DFT results

| Formula | Space group | Case | Theory | Remark | Theoretical band gap [eV] | expt. |
|---|---|---|---|---|---|---|
| Sn2SSe3 | P3m1 | -0.75% biaxial strain in the (0001) plane | HSE06@PBE | - | 1.15 | - |
| CdSnTe₂ | P4mm | - | optB88-vdW | - | 0.00 | - |
| Sn₄S₇Se | R3m | (101̄0) plane strained biaxially by -2.4% | PBE | - | 0.71 | - |
| LaCrO₃ | Pnma | antiferromagnetic order between adjacent (001) planes | HSE06 | - | 3.97 | LaCrO3 (orthorhombic, Pnma): optical gap = 3.4 eV (optical measurement) |
| Zr₂Nb₃C₂N₃ | Cm | uniaxial ε_[100] = +4.5%, ε_⊥ = 0 | r2SCAN | - | 0.00 | - |
| WMoSe4 | P-6m2 | at 4.5 GPa | rev-vdW-DF2 | doubtful | 0.64 | Mo0.5W0.5Se2 (monolayer, P63/mmc): optical gap = 1.57 eV (monolayer, 300 K, photoluminescence) |
| GeSnO₂ | P4mm | - | HSE06@PBE | - | 1.40 | - |
| WMoO₆ | Cmmm | - | AM05 | doubtful: the gap is so narrow that the bands may be crossed or inverted | 0.10 | - |
| Y6ScAlN8 | P2/m | - | PBE | - | 0.20 | - |
| scheelite-type NaReO₄ | - | (001) plane strained biaxially by +3.6% | HSE06@PBE | - | 5.29 | - |
| Mo₃VSe₄Te₄ | Cm | ε_[100] = +1%, uniaxial | PBEsol | - | 0.00 | - |
| CuAu-I ordered InGaAs2 | P-4m2 | - | HSEsol | - | 0.61 | Ga0.5In0.5As (alloy, F-43m): band gap = 0.75 eV |
| GaTaTe₄ | P2/m | - | r2SCAN+D3(BJ) | - | 0.00 | - |
| Bi₂ScSbSe₂Te₄ | - | two-dimensional crystal | GLLB-SC | - | 1.58 | - |
| CdSiSe₂ | P6̄m2 | - | rev-vdW-DF2 | - | 0.00 | - |
| AsPSeTe₂ | R3m | - | r2SCAN+rVV10 | - | 0.52 | - |
| O3-KCrS₂ | - | antiferromagnetic order between adjacent (101̄0) planes | WC | - | 1.13 | - |
| ZrGeO₄ | I4̄m2 | (110) plane strained biaxially by +4.5% | PBE | - | 2.10 | - |
| MgLa₆Al | P4/mmm | - | PBE | - | 0.00 | - |
| brucite MgH2O2 | P-3m1 | - | PBE+D3(BJ) | - | 4.53 | - |
| GeGa2Te4 | R-3m | +1.5% uniaxial strain along [0001] | PBE | - | 0.00 | - |
| Hf₂Zr₅N₇ | C2/m | (010) plane strained biaxially by -1.2% | PBE | - | 0.00 | - |
| Sc₂PBr₂Cl | Pmmm | (010)-plane biaxial strain: +2%, cell clamped out of plane | PBE | - | 0.00 | - |
| Ga₃AlP₄ | P3m1 | ε_[0001] = +1%, uniaxial | WC | - | 1.36 | - |